First-principles data

SnK2RbSb3(010) (Cm), 8.6 Å film by HISS+SOC → calculated band gap E_g 0.33 eV
diamond cubic Si (Fd-3m), (311) surface, 9.8 Å film, hydrogen-capped by HISS → calculated band gap E_g 2.24 eV; vs experimental value: bulk Si (diamond cubic, Fd-3m): band gap = 1.12 eV (300 K, absorptance spectroscopy with Tauc analysis)